Calculations on C2SiZr (Pmn2_1) with BEEF-vdW yield an E_form of -0.20 eV atom⁻¹. With DD-r²SCANH, we obtain for Ba2Bi2O2S3 (C2/m) a computed bandgap energy of 2.60 eV. Calculations on Bi2O2Se (I4/mmm) (at 2.5 GPa) with DFT-r2SCAN yield a V/N of 18.2 Å³ per atom. Experimentally, Bi2O2Se (I4/mmm) at ambient pressure has a volume of 18.49 Å³/atom (diffraction). With r²SCAN50, we obtain for Ge3Se8Sn (P-4) a computed minimum direct band gap of 4.624 eV. Calculations on CsI8Rb3 (Cm) with DD-RSH-CAM+SOC yield a computed minimum direct band gap of 1.982 eV. With PET-OMAD-S (machine-learned potential), we obtain for rhombohedral potassium niobate a V/N of 12.9 Å³ per atom. Experimentally, KNbO3 (P4mm) has a volume of 12.98 Å³/atom (diffraction). Calculations on BiCsF4Fr2H2 (I4/mmm) with r²SCAN+D3(BJ) yield an E_form of -1.84 eV atom⁻¹. With GFN1-xTB (tight binding), we obtain for As3In4N (P3m1) (under 3 GPa) (remark: without LO-TO splitting) a highest Γ-point phonon frequency of 440 cm-1.